r²SCAN+rVV10 gives Fe substituting for Pt (FePt) in InCuAuPt (No. 119) (1 out of 8) (remark: doubtful: it includes the strain energy of another functional's geometry) a substitutional energy of 1.49 eV.
r²SCAN gives Na2BaSrB2O6 (Cm) an average electron effective mass of 0.53 mₑ.
GGA-PBEsol predicts that Pb4SSe2Te (No. 65) has a computed HOMO-LUMO energy gap ΔEHL of 0.082 eV and a computed max. energy gap near EF of 0.268 eV.
r²SCAN gives La3SbO3 (No. 12) a density of 6.277 g/cm3, an average nearest-neighbor distance ⟨dNN⟩ of 2.496 Å, a cell parameter a of 13.88 Å, a b of 4.123 Å, a lattice constant c of 12.36 Å and a conventional unit cell angle β of 118.7 °. In experiments on La3SbO3 (C2/m), a = 13.856, b = 4.105, c = 12.343 Å (293 K, X-ray diffraction, on the paper's own axes).
GGA-PBEsol predicts that Au substituting for Rh (AuRh) in Cu3RhMg4 (No. 123) (1 out of 4) has a substitutional energy of -0.33 eV.
HSEsol predicts that Bi substituting for Ta in Ta2Co (I4/mcm) (1 in 16) has a DOS near EF (about ±0.4 eV) of 0.626 states/eV per atom.
PET-OMAD-S+D3(BJ) (machine-learned potential) predicts that In6PAs5 (No. 146) has an atomic volume of 26.9 A^3/atom.
r²SCAN+SOC gives Ga substituting for As (GaAs) in Ni5ZrAs (No. 123) (1 out of 4) a substitutional energy of 0.19 eV.
BEEF-vdW gives Ti2MoGa2 (P4/mbm) a DOS near EF (about ±0.2 eV) of 0.669 states/eV per atom.
r²SCAN+D3(BJ) predicts that N substituting for Se (NSe) (site 3 of 5) in Ti2Hf3Se10 (No. 164) (1 out of 30) has a cell parameter a of 3.655 Å, a lattice constant c of 30.46 Å, an average bond length at the dopant site (3 nearest neighbors) of 2.033 Å and a lattice volume change on a per-atom basis of -1.763 %.
PBEsol+SOC predicts that a (0001) film of CrAl3 (about 9 Å thick, with In for the outermost Al) has a DOS near EF (about ±0.2 eV) of 0.621 states/eV per atom, a largest single-site spin moment (m_max) of 2.349 Bohr magnetons and a largest orbital moment magnitude on any atom of 0.014 Bohr magnetons.
r²SCAN gives MgKSbBr4Cl2 (No. 5) a G_Hill of 6.14 GPa, a modulus of elasticity (Hill average) of 16.29 GPa, a mixing enthalpy with respect to P312 KMgSbCl6 and P312 KMgSbBr6 of -0.350 meV per atom, a Poisson's ratio (Hill) of 0.328, a longitudinal wave velocity of the polycrystalline aggregate of 2.726 km s⁻¹ and a shear sound speed (polycrystalline) of 1.381 km s⁻¹.
vdW-DF2 predicts that a neutral In-on-Se antisite defect (InSe) (site 2 of 3) in a sheet of In8Te2Se3S3 (32-site supercell) (remark: doubtful) has a WF of 4.52 eV.
GGA-PBEsol predicts that C54 TiGe2 (110) (d_slab = 8.6 Å) has a DOS near EF (about ±0.2 eV) of 0.584 states/eV per atom.
r²SCAN gives a neutral vanadium-on-W antisite defect in WV (No. 227) (32-site supercell) a DOS near EF (about ±0.4 eV) of 1.012 states/eV per atom.
r²SCAN gives Si2CGe (100) (No. 5) (d_slab = 6.9 Å) a VBM depth below vacuum of 5.05 eV.
r²SCAN gives a neutral Al vacancy defect (VAl) in Al3Ti4 (No. 65) (28-site supercell) a DOS near EF (about ±0.4 eV) of 0.703 states/eV per atom.
DFT-LDA predicts that CuAuSrSi2 (100) (No. 119) (d_slab = 8.5 Å) has a DOS near EF (about ±0.2 eV) of 0.381 states/eV per atom.
r²SCAN+D3(BJ) gives a neutral S vacancy defect (VS) (site 1 of 5) in Zn4Mg2S5Se (No. 8) (pure-element reservoirs, 36-atom supercell) a formation energy of 4.45 eV.
DFT-LDA predicts that the (11-20) surface of Ca2MgS3 (P-3m1) (9.7 Å film) has a VBM depth below vacuum of 4.58 eV.
r²SCAN gives GaAlNiY (No. 36) a mean Al–neighbor distance (4 nearest neighbors) of 2.492 Å.
GGA-PBEsol gives GaLiSi2O6 (001) (No. 15) (d_slab = 5.0 Å) a VBM depth below vacuum of 6.34 eV.
r²SCAN predicts that CrMgRbBr6 (11-20) (No. 149) (d_slab = 13.3 Å) has a net spin moment of 0.33 μB per atom.
MACE-MPA-0 (machine-learned potential) predicts that Al2NiSr (11-20) (No. 166) (d_slab = 12.5 Å) has a surface formation energy of 0.99 J/m^2.
PET-OMat-S (machine-learned potential) predicts that Fe2Na2OSe2 (No. 139) has an elastic modulus C44 of 20.81 GPa, a Poisson's ratio (Hill) of 0.270, a longitudinal wave velocity of the polycrystalline aggregate of 4.519 km s⁻¹, a shear sound speed (polycrystalline) of 2.538 km s⁻¹ and an elastic-constant Debye temperature TD of 317.6 K. When it is measured, the Debye temperature is 277 K (polycrystal, calorimetric, T^3 term of low-temperature heat capacity).
r²SCAN predicts that Zn2Mg2BaGe2 (11-20) (No. 166) (d_slab = 11.2 Å) has a surface formation energy of 0.56 J/m^2.
PET-OMAD-S (machine-learned potential) gives AuMg2Ba (No. 160) a heat of formation of -0.34 eV/atom.
r²SCAN gives a neutral Al vacancy (next to 8 Al and 2 Rh) in CaRhAl11 (P-1) (26-atom cell) a DOS near EF (about ±0.4 eV) of 0.348 states/eV per atom.
HSE gives Co4LaCaGe4 (No. 123) a DOS near EF (about ±0.2 eV) of 0.373 states/eV per atom.
r²SCAN gives a neutral Hf vacancy (site 1 of 2) in Hf3Si (I4/mmm) (36-atom cell) a mean outward NN displacement Δr around the defect of -0.060 Å and a maximum host-atom displacement Δr_max of 0.185 Å.
GGA-PBEsol predicts that a neutral Hf vacancy in HfTaW2Si2 (Fmm2) (36-atom cell) has a DOS near EF (about ±0.4 eV) of 0.660 states/eV per atom.
DFT-LDA predicts that Ni substituting for Pt (NiPt) in In2Pt3 (No. 194) (1 out of 24) has a DOS near EF (about ±0.4 eV) of 0.244 states/eV per atom.